Crystal & Symmetry & Case & Method & Result & observed \\
\hline
KLaNb2O6 & P4/mmm & - & MACE-MPA-0 (machine-learned potential) & modulus of rigidity (Hill average) 65.31 GPa; Young's modulus E in the Hill approximation 174.4 GPa; elastic constant C11 311.3 GPa; elastic constant C12 99.53 GPa; elastic constant C13 106.6 GPa; elastic constant C33 338.1 GPa & - \\
B-Nb2O5 & C2/c & [010] axis strained uniaxially by +1.6% & GGA-PBE & directional harmonic mean hole mass ⟨1/m_h*⟩⁻¹ 2.744 m_e & - \\
GeSb2Se2Te2 & I-4m2 & - & LDA & average volume per atom 27.0 Å^3/atom & - \\
SnSi4C5 & I-4m2 & (100) in-plane biaxial strain of +3% & LDA & electron effective mass m* 0.30 m_e & - \\
NiZnGa2 & P-3m1 & - & PET-OMat-S (machine-learned potential) & modulus of rigidity (Hill average) 10.39 GPa; Young's modulus E in the Hill approximation 28.62 GPa; elastic constant C11 44.54 GPa; elastic constant C12 17.13 GPa; elastic constant C13 57.10 GPa; elastic constant C33 154.7 GPa & - \\
B4N3P & Cm & (001) in-plane biaxial strain of -0.75% & GGA-PBEsol & ε(0) 9.0 & - \\
SnW3S8 & Imm2 & - & r2SCAN+D3(BJ)-ATM & N(E) within ~0.4 eV of E_F 0.165 states/eV per atom & - \\
TaPt2S4Se2 & P-3m1 & on the lattice of TaSn2S4Se2 & PBE+D3(BJ) & mean NN distance 2.471 Å; Pt-site bond length averaged over the 6 nearest neighbours 2.456 Å & - \\
zinc-blende GaAs & F-43m & - & GFN1-xTB (tight binding) & modulus of rigidity (Hill average) 29.81 GPa; Young's modulus E in the Hill approximation 75.88 GPa; energy relative to wurtzite -4.44 meV atom⁻¹ & shear modulus 46.6 GPa, Young's modulus 116 GPa \\
Mo2W2Se3Te5 & P3m1 & [0001] axis strained uniaxially by +1% & GLLB-SC & theoretical energy gap 0.52 eV & - \\
ReSn3S8 & P-6m2 & with the lattice vectors of Mo3ReS8 & LDA & N(E) within ~0.4 eV of E_F 0.618 states/eV per atom & - \\
V2MnCoP2 & R3m & - & GGA-PBE & average volume per atom 12.9 Å^3/atom & - \\